Formula & Symmetry & Case & Method & Remark & Result & expt. \\
\hline
Ca2MoN3 & P-1, #2 & - & r2SCAN+rVV10 & - & calculated largest Eg near the Fermi energy 1.147 eV; calculated E_gap (HOMO-LUMO) 1.147 eV & - \\
trimanganese tetroxide (Mn3O4) & I41/a, #88 & neutral Va_Mn center (site 2 of 2), 28-atom cell & HSE06 hybrid DFT & - & calculated largest Eg near the Fermi energy 1.998 eV; calculated E_gap (HOMO-LUMO) 1.998 eV; total spin moment ms of the cell 5 μB; maximum spin magnetic moment on a single atom 4.500 μB & - \\
InGa3Al3N7 & R3m, #160 & neutral Va_Al center (site 1 of 3), 42-atom cell & r2SCAN50 & doubtful & calculated largest Eg near the Fermi energy 3.000 eV & - \\
Sc4Cu4PO7 & Cm, #8 & close pair & r2SCAN meta-GGA & doubtful: the cells may differ in a second way, such as a distortion that only some of them made, so their differences needn't come from the stated change & calculated largest Eg near the Fermi energy 1.162 eV & - \\
In2GaP3 & P21 & - & r2SCAN+D3(BJ)-ATM & - & calculated largest Eg near the Fermi energy 1.328 eV; calculated E_gap (HOMO-LUMO) 1.328 eV & - \\
ZrS2I2 & - & Br_I center in a sheet, 1 in 12 & r2SCAN+D3(BJ) & - & calculated largest Eg near the Fermi energy 1.793 eV; calculated E_gap (HOMO-LUMO) 1.793 eV & - \\
In2S3 & P1 & Sb substituting for S (site 2 of 3), 1 in 21 & HISS & doubtful & calculated largest Eg near the Fermi energy 0.962 eV & undoped In2S3 (β, I41/amd): band gap 2.0 eV (direct) \\
ordered Mg0.5Cd0.5S & P3m1, #156 & neutral Mg_Cd center (site 1 of 2), 32-atom cell & HSE06 hybrid DFT & - & calculated largest Eg near the Fermi energy 3.034 eV; calculated E_gap (HOMO-LUMO) 3.034 eV & - \\
BaAu2O2 & I41/amd, #141 & neutral Va_O center, 30-atom cell & r2SCAN+rVV10 & - & calculated largest Eg near the Fermi energy 1.949 eV; calculated E_gap (HOMO-LUMO) 1.949 eV & - \\
ordered Mg0.2Cd0.4Hg0.4Te & F222, #22 & Sb_Te center (next to 4 Hg), 1 in 15 & HSE06 hybrid DFT & - & calculated largest Eg near the Fermi energy 0.803 eV; calculated E_gap (HOMO-LUMO) 0.000 eV & - \\
BaCeN2 & P63/mmc, #194 & - & DD-r2SCANH & - & calculated largest Eg near the Fermi energy 1.522 eV; calculated E_gap (HOMO-LUMO) 1.522 eV & - \\
beta-potassium tetrahydroborate & - & - & HSE06 hybrid DFT & - & calculated largest Eg near the Fermi energy 7.433 eV; calculated E_gap (HOMO-LUMO) 7.433 eV & - \\
ordered Cd0.5Zn0.5S0.25Se0.75 & Amm2, #38 & Ga_Cd center, 1 in 8 & r2SCAN+rVV10 & - & calculated largest Eg near the Fermi energy 1.192 eV; calculated E_gap (HOMO-LUMO) 0.000 eV & - \\
zinc thiogallate (ZnGa2S4) & P-42m, #111 & - & HISS & - & calculated largest Eg near the Fermi energy 3.791 eV; calculated E_gap (HOMO-LUMO) 3.791 eV & - \\
HfSn3S4Se4 & P3m1, #156 & - & DFT-LDA & - & calculated largest Eg near the Fermi energy 0.508 eV; calculated E_gap (HOMO-LUMO) 0.508 eV & - \\
Ga3Al2BAs6 & P3m1 & neutral Al-on-Ga antisite (site 3 of 3), 48-atom cell & r2SCAN meta-GGA & - & calculated largest Eg near the Fermi energy 0.348 eV; calculated E_gap (HOMO-LUMO) 0.348 eV & - \\
chromium sulfide chloride (CrSCl) & Pmmn, #59 & neutral Cu_i center, 24-atom cell & sX-LDA & - & calculated largest Eg near the Fermi energy 0.440 eV; calculated E_gap (HOMO-LUMO) 0.000 eV; total spin moment ms of the cell 25 μB; maximum spin magnetic moment on a single atom 3.604 μB & - \\
RbAgZnSe2 & C2/m, #12 & Ni_Ag center, 1 in 6 & DD-r2SCANH & doubtful & calculated largest Eg near the Fermi energy 2.999 eV & - \\
Pb2TiSnO6 & R3, #146 & neutral Va_Pb center (site 2 of 2), 30-atom cell & HSE06 hybrid DFT & doubtful: it relaxed to a cell whose proportions differ from the given one's by over 8% & calculated largest Eg near the Fermi energy 3.300 eV; calculated E_gap (HOMO-LUMO) 3.300 eV & - \\
Tl2InBiBr6 & R3, #146 & Cl_Br center (site 2 of 2), 1 in 18 & HSE06 hybrid DFT & - & calculated largest Eg near the Fermi energy 2.176 eV; calculated E_gap (HOMO-LUMO) 2.176 eV & - \\
Ba2La2ZnW2O12 & R-3 & - & HSE06 hybrid DFT & - & calculated largest Eg near the Fermi energy 4.747 eV; calculated E_gap (HOMO-LUMO) 4.747 eV & band gap 3.75 eV (powder, diffuse reflectance) \\
Sr2SiS4 & Ama2 & - & r2SCAN0 & - & calculated largest Eg near the Fermi energy 5.419 eV; calculated E_gap (HOMO-LUMO) 5.419 eV & Sr2SiS4 (monoclinic P21/m): band gap 4.35 eV (powder, diffuse reflectance) \\
Ga3Al3P4As2 & Pm, #6 & - & HSE06 hybrid DFT & - & calculated largest Eg near the Fermi energy 2.127 eV; calculated E_gap (HOMO-LUMO) 2.127 eV & - \\
SnPt2S2Se4 & Cm, #8 & neutral Va_Se center (site 1 of 4), 36-atom cell & HSE06+D3(BJ) & doubtful & calculated largest Eg near the Fermi energy 0.720 eV & - \\